formula & space group & case & experiment & method & remark & result \\
\hline
ScInSi2O7 & C2 & - & - & GGA-PBEsol & - & volume per atom 11.8 Å^3/atom \\
ordered Na₀.₅Li₀.₅Ta₀.₅Nb₀.₅O₃ & R3 & - & - & HSE06@PBE & - & calculated bandgap energy 6.16 eV \\
LaO₆SrTlW & F4̄3m & - & - & HSE06@PBE & - & calculated bandgap energy 3.56 eV \\
ReSSe & P3̄m1 & - & - & optB88-vdW & - & elastic modulus C33 65.28 GPa; elastic modulus C44 15.41 GPa; ν_VRH 0.308 \\
strontium subnitride & R3̄m & uniaxial strain ∥ [0001]: +2.4%, transverse dimensions constant & - & GGA-PBEsol & - & average DOS within approximately ±0.2 eV of the Fermi level 0.309 states/eV per atom; mean carrier speed at the Fermi energy 4.818 10⁵ m/s; E(ε) − E(0) 2.123 meV atom⁻¹; uniaxial stress (+ tensile, − compressive) 0.998 GPa \\
GaAl4As5 & Imm2 & - & - & PBE+D3(BJ) & - & volume per atom 22.9 Å^3/atom \\
HfN₅Ta₂Ti₂ & R3m & - & - & MACE-MPA-0 (machine-learned potential) & - & elastic modulus C44 146.7 GPa; ν_VRH 0.349; polycrystalline P-wave velocity 6.003 km/s; shear sound speed (polycrystalline) 2.892 km/s; Debye temperature derived from elastic moduli 442.1 K \\
Al₂GaN₃ & Immm & - & - & LDA & without LO-TO splitting & highest Γ-point phonon frequency 662 cm⁻¹ \\
CHfNNb & R3m & +3% strain applied along the [11̄00] axis & - & r²SCAN & - & volume per atom 11.7 Å^3/atom \\
CoNiRuSi₆ & Imm2 & under +1.5% shear between [100] and [001] & - & LDA & - & mean distance to the closest neighbouring atom 2.307 angstrom; shortest Ni nearest-neighbour distance 2.315 angstrom; maximum first-shell bond length around nickel 2.335 angstrom \\
HfMn & Pm-3m & - & - & GGA-PBE & - & formation energy from the elements -0.16 eV/atom \\
GeHfO₈Ti₂ & Pmm2 & (001) biaxial strain, ε = -1% & - & rev-vdW-DF2 & - & hole effective mass m_h* harmonically averaged over directions 2.136 m0 \\
silicon carbide & P6₃/mmc & - & - & MACE-MPA-0 (machine-learned potential) & - & E − E(R3m) 895.2 meV atom⁻¹ \\
RhRu₃ & P6̄m2 & - & - & PET-MAD-S 1.6 (machine-learned potential) & without LO-TO splitting & highest Γ-point phonon frequency 240 cm⁻¹ \\
germanium monosulfide & Pnma & with the lattice vectors of GeSe & GeS (layered orthorhombic, Pnma): smallest direct gap 1.66 eV (nanostructure, 300 K, photoluminescence) & HSE06 & - & calculated direct gap E_g,dir 2.239 eV \\
ordered Ge₀.₂₅Si₀.₇₅O₂ & P321 & - & - & GGA-PBEsol & doubtful & maximum first-shell bond length around oxygen 1.756 angstrom \\